First-principles data

tetragonal SrAl4 (I4/mmm) by DFT-PBEsol (remark: without LO-TO splitting) → highest phonon wavenumber at q = 0 (without LO–TO splitting) 375 cm⁻¹
hexagonal LiO (P63/mmc), under 6 GPa pressure by DFT-PBEsol (remark: without LO-TO splitting) → highest phonon wavenumber at q = 0 (without LO–TO splitting) 844 cm⁻¹ [observed: LiO (P63/mmc) at ambient pressure: highest zone-centre phonon 788 cm⁻¹ (powder, Raman)]
fluorite-type PtAl2 (Fm-3m), at 1.5 GPa by PET-OMat-S (machine-learned potential) (remark: without LO-TO splitting) → highest phonon wavenumber at q = 0 (without LO–TO splitting) 275 cm⁻¹
hexagonal TiAgAl2 (P-6m2) by PET-MAD-S 1.6 (machine-learned potential) (remark: without LO-TO splitting) → highest phonon wavenumber at q = 0 (without LO–TO splitting) 331 cm⁻¹
beta-Sn (I41/amd), +3% biaxial strain in the (001) plane by DFT-PBEsol (remark: without LO-TO splitting) → highest phonon wavenumber at q = 0 (without LO–TO splitting) 110 cm⁻¹ [observed: unstrained Sn (beta-Sn, body-centred tetragonal, I41/amd): highest zone-centre phonon 125.1 cm⁻¹ (300 K, Raman scattering)]
δ′-NbN (P63/mmc) by PET-MAD-S 1.6 (machine-learned potential) (remark: without LO-TO splitting) → highest phonon wavenumber at q = 0 (without LO–TO splitting) 663 cm⁻¹
C15 TaV2 (Fd-3m) by DFT-PBEsol (remark: without LO-TO splitting) → highest phonon wavenumber at q = 0 (without LO–TO splitting) 374 cm⁻¹
trigonal GaB2P3 (P3m1) by DFT (LDA) (remark: without LO-TO splitting) → highest phonon wavenumber at q = 0 (without LO–TO splitting) 761 cm⁻¹